Simulation summary

- CdPbSe2 [P-6m2, No. 187], with the lattice vectors of PbZnSe2: rev-vdW-DF2 nearest-neighbor distance averaged over all atoms 2.673 Å, average of the 3 shortest interatomic distances from the Cd site 2.560 Å
- ordered Si0.5Sn0.5 [I-4m2, No. 119]: DFT (PBEsol) mean atomic volume 21.0 Å3/atom
- Sn5SbAs6 [Cm], +0.5% biaxial strain in the (100) plane: vdW-DF-cx computed energy band gap 0.00 eV
- Ge4SSeTe2, two-dimensional crystal, strained +3.2% along both in-plane axes: HSE06@PBE (remark: doubtful: the step to a band edge, which was taken from another method's bands, may not hold here) ionisation energy 4.92 eV
- AsCaCdCl [P-6m2, No. 187]: DFT (PBE) mean atomic volume 29.8 Å3/atom
- Fe4CoPdNi2 [Amm2], +4.5% biaxial strain in the (001) plane: DFT (PBEsol) a 4.322 Å, unit-cell parameter b 5.297 Å, c-axis lattice parameter 8.444 Å, crystal density 8.695 g/cm3, nearest-neighbor distance averaged over all atoms 2.465 Å, min. Fe–1NN distance 2.459 Å
- GeS2Se2Sn [P-3m1, No. 164]: PBE+D3(BJ) mean atomic volume 22.5 Å3/atom
- trigonal Te [P3121, No. 152], +0.75% [11-20] uniaxial strain: PBE+rVV10L mean atomic volume 33.5 Å3/atom; vs observed: unstrained Te (P3121): volume = 33.99 Å³/atom (diffraction)
- As2BaMn2 [I4/mmm, No. 139], opposite spins on successive (110) layers: DFT (PBE) crystal density 5.790 g/cm3, nearest-neighbor distance averaged over all atoms 2.702 Å
- lisitsynite (BKO6Si2), pressure: 1.5 GPa: r2SCAN meta-GGA a 4.662 Å, unit-cell parameter b 9.881 Å, c-axis lattice parameter 10.38 Å, crystal density 2.807 g/cm3, nearest-neighbor distance averaged over all atoms 1.643 Å, min. K–1NN distance 2.645 Å; vs observed: BKO6Si2 (P212121): a = 4.704, b = 9.963, c = 10.435 Å (diffraction, on the paper's own axes)
- tetragonal zircon BiO4V, +1.2% [110] uniaxial strain: DFT (PBE) static εr 50.9; vs observed: unstrained BiO4V (C2/c): static permittivity = 68 (ceramic, microwave frequency)
- ordered Si0.5Ge0.2Sn0.3 [Cm, No. 8], +3% biaxial strain parallel to (001): DFT (PBEsol) energy difference ΔE with respect to the unstrained lattice 15.53 meV atom⁻¹, half-trace of the in-plane stress tensor (compression negative) 3.347 GPa
- 4H-CSi, starting from P63mc structure 1: Tersoff (force field) mean atomic volume 9.8 Å3/atom; vs observed: CSi (R3m): volume = 10.36 Å³/atom (diffraction)
- Ga2Ti [P6/mmm, No. 191]: DFT (PBE) (remark: doubtful) Drude plasma energy ħω_p averaged over directions 4.026 eV
- CoCu [R-3m, No. 166], +1.5% [11-20] uniaxial strain: DFT-LDA average DOS within approximately ±0.2 eV of the Fermi level 1.072 states/eV per atom, avg. Fermi velocity vF 3.232 10⁵ m/s, near-EF spin polarization -65.94 %, highest spin moment of any atom 1.552 μB
- Hg2O [Pn-3m]: AM05 (remark: doubtful) average DOS within approximately ±0.2 eV of the Fermi level 0.334 states/eV per atom